First-principles data

compound & symmetry & case & method & result & lab value \\
\hline
TiO$_{2}$(B) & - & - & DFT-r2SCAN & V/N 12 Å³ per atom & TiO2 (P42/mnm): volume 10.40 Å³/atom (diffraction) \\
MoP & P-6m2 & +1.2% uniaxial strain along [11-20] & DFT-PBE & density of states N(E) averaged over approximately E$_{F}$ ± 0.2 eV 0.418 states/eV per atom; average v$_{F}$ 5.864 10⁵ m/s; elastic strain energy 1.695 meV per atom; longitudinal stress in uniaxial tension (+) or compression (−) 3.191 GPa & - \\
monoclinic TiTaPt$_{2}$Si$_{4}$ & P2/m & - & PET-OMat-S (machine-learned potential) & Hill shear modulus 72.49 GPa; Young's modulus (Voigt–Reuss–Hill average) 188.8 GPa & - \\
trigonal Fe$_{3}$Co$_{4}$Ni$_{2}$Si$_{3}$ & P$\bar{3}$m1 & - & DFT-PBE & lattice parameter along the a axis 3.973 Å; cell length c 9.789 Å; density ρ 7.506 g/cm^3; nearest-neighbor distance averaged over all atoms 2.418 Å; shortest Si–neighbor distance in the first coordination shell 2.412 Å; maximum first-shell bond length around silicon 2.833 Å & - \\